Computed values

According to GGA-PBEsol, Mn₂BiO₅ (No. 55) has a spin moment per Mn atom of 2.90 μB. Measurements on MnGa4 (Im-3m) find an ordered moment of 0.8 μB (cubic PtHg4 type, for Mn, 1.5 K, neutron powder diffraction). At the vdW-DF3-opt2 level, MnGa4 (Im-3m) shows a spin moment per Mn atom of 1.13 μB.